DFT results

[r2SCAN meta-GGA] Al1 Fe1 Mn1 V1 (F-43m) (remark: doubtful): magnetic moment per atom = 0.2 Bohr magnetons per atom [experiment: saturation moment per atom = 0.21 μB (quaternary Heusler with Fe/Mn disorder, 3 K, isothermal magnetization)]
[DFT (PBEsol)] Au1 Cu5 Y8 Zn2 (I4/mmm): volume per atom = 21 Å3/atom
[vdW-DF3-opt2] ordered V3Te0.5Se1.5 (Amm2) (remark: doubtful: it includes the strain energy of another functional's geometry): heat of formation = -0.5 eV per atom
[DFT (PBEsol)] N4 Ta1 W3 (Pmm2), Sn substituting for W (Sn_W) (site 2 of 3), substituted fraction x = 1/12: substitutional energy = 2.8 eV
[r2SCAN meta-GGA] chalcopyrite MgSiAs2, Au substituting for Mg (Au_Mg), substituted fraction x = 1/16: substitutional energy = 2.0 eV
[DFT (PBEsol)] Ru2B3 (P63/mmc), N substituting for B (6-fold site), 1 in 24: substitutional energy = 2.5 eV
[HSE06 hybrid DFT] (100)-oriented C1 F1 La1 N2 surface (Cmcm), thickness t = 7.7 Å: ionisation energy = 5.9 eV
[HSE06 hybrid DFT] Ti1 V1 (P4/nmm), Nb substituting for Ti (Nb_Ti), substituted fraction x = 1/16: DOS within ~0.4 eV of E_F = 0.923 states/eV per atom
[DFT (PBEsol)] Au1 Pd1 Zr4 (P4/mmm), neutral antisite Au on the Pd sublattice (Au_Pd), 24-site supercell: DOS within ~0.4 eV of E_F = 0.672 states/eV per atom
[HISS+SOC] Au2Ga2Sb (P63/mmc), (0001) surface, 19.2 Å film: computed band gap E_g = 0.0 eV
[DFT (PBEsol)] (110)-oriented Al1 Ir1 Ru1 Zr1 surface (F-43m), thickness t = 6.6 Å: vacuum work function = 4.4 eV
[HSE06 hybrid DFT] Ca4 Mg1 Sn3 (C2/c), neutral antisite Ca on the Sn sublattice (Ca_Sn) (next to 8 Ca and 2 Sn), supercell size: 32 atoms, reference: pure elements (remark: doubtful: it includes the strain energy of another functional's geometry): ΔE_f = 1.4 eV
[DFT (PBEsol)] (100)-oriented Cu1 Sb2 U1 surface (P4/nmm), thickness t = 12.9 Å: mean distance to the closest neighbouring atom = 2.807 Å, film thickness (nucleus to nucleus) = 11.01 Å, shortest interatomic distance = 2.550 Å
[HSE06 hybrid DFT] Ag2CdSiSe2Te2 (Fmm2), (110) surface, 15.1 Å film: mean distance to the closest neighbouring atom = 2.477 Å, film thickness (nucleus to nucleus) = 16.02 Å, shortest interatomic distance = 2.226 Å
[DFT-LDA] (110)-oriented Ag1 Ni2 Si1 surface (P4/mmm), thickness t = 9.7 Å: vacuum work function = 4.9 eV
[HSE06 hybrid DFT] Ca2 O7 Si2 Zn1 (P-421m), Bi substituting for Zn (Bi_Zn), substituted fraction x = 1/4 (remark: doubtful: it includes the strain energy of another functional's geometry): substitutional energy = 4.2 eV